Calculated properties

Formula, Space group, System, experimental value, Functional, Remark, Electron affinity χ [eV]
(010) ordered Cd₀.₅Hg₀.₅S surface, Pmc2₁, 14.3 Å film, -, r²SCAN, -, 4.98
AgInSe2, P3m1, "(11-20) surface, 8.6 Å film", -, PBEsol, -, 4.70
(010) LaInPo₂ surface, Amm2, 8.9 Å film, -, HISS+SOC, -, 3.53
(101) Rb₂TeO₂F₄ surface, I4/m, 5.1 Å film, -, r²SCAN, -, 2.24
GaAl₂Te₃ (gallium aluminum telluride), C2/m, "atomically thin sheet, 2 layers", -, HSE06+D3(BJ), -, 3.13
Mg3BN3, P4/mmm, "(110) surface, 10.9 Å film", -, HSE06, -, 2.76
Cs₃GaF₆ (cesium gallium fluoride), R3̄, "(112̄0) face, 13.4 Å film", -, optPBE-vdW, -, 2.15
(110) BeGeSb₂ surface, I4̄2d, 8.2 Å film, -, HISS, -, 4.57
RaAs2O6, P-31m, "(10-11) surface, 13.9 Å film", -, r2SCAN+rVV10, doubtful: the cell isn't fully relaxed, 3.10
(010) Sc₂BiSbO₈ surface, Cmmm, 10.4 Å film, -, r2SCAN+D3(BJ)-ATM, -, 6.54
BeZnSe₂ (beryllium zinc selenide), Pmc2₁, "(010) face, 6.6 Å film", -, TASK, -, 2.02
(110) ordered Ga₀.₅Al₀.₅Sb surface, I4̄2d, 4.3 Å film, -, HISS+SOC, -, 3.62
(110) Cu₂SnSSe₂ surface, Cmc2₁, 11.8 Å film, -, PBEsol, -, 4.83
(110) chalcopyrite CuGaTe₂ surface, -, 6.4 Å film, -, HSE06, -, 4.56
ZnWO4, -, "(001) film, about 8 Å thick ({101} on the underlying tetragonal axes)", -, GAM, -, 4.85
(100) Cs₂CaCl₂I₂ surface, I4/mmm, 8.1 Å film, -, PBEsol, -, 1.57
RbErO₂ (rubidium erbium oxide), R3̄m, "(112̄0) face, 3.4 Å film", -, r2SCAN+SOC, -, 1.19
TlInF₃ (thallium indium fluoride), C2/m, "(010) face, 4.4 Å film", -, HSE06, -, 2.89
Cd4HgTe5, Cm, "(010) surface, 9.2 Å film", -, WC, -, 3.87
(010) ordered Sc₀.₂₅In₀.₅Ga₀.₂₅N surface, Cm, 6.4 Å film, -, r²SCAN, -, 4.23
(001) monoclinic AlNbO₄ surface, C2/m, 6.2 Å film, -, PBEsol, -, 3.14
Pb₄CdS₅ (lead cadmium sulfide), I4/m, "(001) face, 5.9 Å film", -, HISS, -, 2.55
BeZnS₂ (beryllium zinc sulfide), Cm, "(010) face, 9.0 Å film", -, BEEF-vdW, -, 3.45
ZrSe₂ (zirconium selenide), P6̄m2, "atomically thin sheet, 5 layers", "ZrSe2 (P-3m1): electron affinity = 5.02 eV ((001) face, photoemission threshold minus known band gap)", HSE03, -, 5.49